Calculated properties

tetragonal PtCu4 in I4/m, no. 87
functional: HSE06
calculated energy band gap: 0.0 eV

hexagonal CaAuP in P63/mmc, no. 194
functional: HSE06
V/N: 21 A^3/atom
measured: volume 20.47 Å³/atom (diffraction)

InAl2NAs2 in I-4m2, +3% biaxial strain in the (001) plane, other dimensions held
functional: HSE06
calculated direct band gap: 0.401 eV

InAl3AsSb3 in R3m
functional: evGW@r2SCAN
calculated energy band gap: 0.7 eV

trigonal CaMg2PAs in P3m1, no. 156
functional: PET-OMat-S (machine-learned potential)
V/N: 23 A^3/atom

orthorhombic HgBe3S2Se2 in Pmm2, no. 25, -1.6% (001) biaxial strain
functional: r2SCAN
longest Se bond length in the first coordination shell: 2.234 angstrom
strain along the (001) plane normal: 1.401 %

Mg2Al3InO8 in Cm
functional: optPBE-vdW
remark: doubtful
direction-averaged hole mass m_h (harmonic mean): 1.921 m₀

orthorhombic Cs2K2Cu3Ag in Pmm2, no. 25
functional: PET-OMAD-S (machine-learned potential)
V/N: 35 A^3/atom

rhombohedral CdZnSeTe in R3m, no. 160
functional: vdW-DF-C09
remark: without LO-TO splitting
highest-frequency Γ mode without LO–TO splitting: 187 1/cm

orthorhombic Al5PAs3Sb in Imm2, no. 44
functional: LAK
remark: doubtful: it includes the strain energy of another functional's geometry
heat of formation: -0.5 eV per atom

rhombohedral ordered Mg0.5Hg0.5S in R-3m, no. 166, at a pressure of 2 GPa
functional: PET-MAD-S 1.6+D3(BJ) (machine-learned potential)
V/N: 23 A^3/atom

Cd3Hg2S4Se in R3m
functional: MACE-MPA-0 (machine-learned potential)
V/N: 27 A^3/atom